Calculated properties

Task: estimate the DFT (r2SCAN) result for Fe$_{10}$CeSi$_{2}$ (C2/m, monoclinic).
Answer: magnetic moment 1.82 μB/atom

Task: estimate the DFT (r2SCAN) result for Fe$_{2}$CuNaS$_{4}$ (Pc, monoclinic).
Answer: density 3.37 g/cm³ and cohesive energy 3.95 eV/atom

Q: What does DFT (PBE) give for InAgLa$_{2}$ (Fm$\bar{3}$m, cubic)?
A: The formation energy is -0.38 eV/atom.

Q: What does HSEsol give for PdCu$_{2}$Cl$_{4}$ (C2/m, monoclinic) (non-spin-polarized)?
A: The calculated least direct gap is 2.60 eV and the density is 3.87 g/cm³.

Task: estimate the DFT (r2SCAN) result for CaTi2O4-type Al$_{2}$MgO$_{4}$.
Answer: formation energy -3.16 eV/atom
When Al2MgO4 (spinel, Fd-3m) is measured, the formation enthalpy is -2299.3 kJ/mol (298 K).

Task: estimate the DFT (r2SCAN) result for ScZrF6 (R-3m).
Answer: largest atomic moment 0.37 μB and magnetisation 0.00 T

Task: estimate the an optimally tuned hybrid with spin-orbit coupling result for VLiRb$_{2}$O$_{4}$ (Cmc2$_{1}$, orthorhombic).
Answer: calculated band gap 6.91 eV
Experiment gives it an optical gap of 3.8 eV (at an unstated temperature, by diffuse reflectance, on a polycrystalline sample).

Task: estimate the r2SCAN+rVV10 result for Al2SnTe4 (P4/nbm).
Answer: formation energy -0.42 eV/atom

Q: What does DFT (r2SCAN) give for Mn7Ga (Im-3m)?
A: The largest atomic moment is 3.81 μB, the magnetisation is 0.38 T and the size of the spin polarisation at Fermi level is 41 %.

Q: What does r2SCAN+rVV10 give for Cs3SbS3 (Cmc21)?
A: The formation energy is -1.11 eV/atom.

Q: What does r2SCAN+rVV10 give for Eu2(PO4)Cl (R3m)?
A: The density is 5.78 g/cm³, the energy above competing phases is 125 meV/atom and the cohesive energy is 5.62 eV/atom.

Q: What does r2SCAN+D4 give for LiOH·3H$_{2}$O (Pm, monoclinic)?
A: The volume is 6.5 Å³/atom.